{"compound": "tetragonal Cd₃P₂", "method": "DFT (r2SCAN)", "mean atomic volume [Å³ per atom]": 23.8, "measured": "Cd3P2 (Pn-3m): volume = 22.25 Å³/atom (diffraction)"}
{"compound": "alpha-MoSi₂", "method": "r²SCAN+D3", "bulk elastic modulus [GPa]": 228, "measured": "bulk modulus = 188.7 GPa (tetragonal, 298 K, sample density 5.966 g/cm3, about 95% dense)"}
{"compound": "BiMn2O5", "space_group": "Pbam", "method": "PBE+D3", "mean atomic volume [Å³ per atom]": 11.6, "measured": "volume = 11.59 Å³/atom (diffraction)"}
{"compound": "zinc-blende CuF", "method": "r²SCAN-L", "mean atomic volume [Å³ per atom]": 13.8}
{"compound": "rhombohedral S", "method": "DFT (r2SCAN)", "longitudinal sound speed [km/s]": 2.58, "S-wave velocity VS [km/s]": 1.55, "θ_Debye [K]": 167, "measured": "S (Fddd): Debye temperature = 165 K (for 0 to 10 K)"}
{"compound": "RhPb", "space_group": "P6/mmm", "method": "DFT (r2SCAN)", "mean atomic volume [Å³ per atom]": 20.9, "measured": "volume = 20.61 Å³/atom (diffraction)"}
{"compound": "tetragonal TlInSe₂", "method": "PBE0", "theoretical smallest valence-to-conduction band separation at the same k-point [eV]": 1.85, "measured": "smallest direct gap = 1.36 eV (TlSe type, single crystal, forbidden direct transition fit, optical absorption)"}
{"compound": "rhombohedral Bi2Se3", "space_group": "R-3m", "method": "B3LYP", "remark": "it relaxed far from the starting structure", "mean atomic volume [Å³ per atom]": 44.8, "measured": "volume = 28.38 Å³/atom (diffraction)"}
{"compound": "NaAlGe", "space_group": "#129", "method": "PBE0", "θ_Debye [K]": 326}
{"compound": "uvarovite (Ca₃Cr₂Si₃O₁₂)", "method": "r²SCAN+D4", "spin moment of chromium [μB]": 2.43}
{"compound": "geikielite (MgTiO₃)", "method": "r²SCAN0", "ε(0)": 16.7, "measured": "static permittivity = 17 (ceramic, at 1 MHz)"}
{"compound": "CdI2-type VCl2", "space_group": "P-3m1", "method": "revPBE", "remark": "it relaxed far from the starting structure", "formation energy per atom [eV/atom]": -1.17, "measured": "formation enthalpy = -110 kcal/mol (CdI2 type, 298 K)"}
{"compound": "PrAlO₃", "space_group": "#167", "method": "HSE06+D3", "ε(0)": 21.2, "measured": "static permittivity = 23.2 (at microwave frequency)"}
{"compound": "CsSCN", "space_group": "#62", "method": "r²SCAN0", "bulk elastic modulus [GPa]": 14, "measured": "bulk modulus = 13.2 GPa (adiabatic)"}
{"compound": "rock-salt SnTe", "space_group": "#225", "method": "revPBE+D3", "length of lattice vector a [Å]": 6.267, "measured": "a = 6.298 Å (cubic)"}
{"compound": "Ba4B11O20F", "space_group": "Cmc21", "method": "vdW-DF2", "theoretical smallest valence-to-conduction band separation at the same k-point [eV]": 4.61}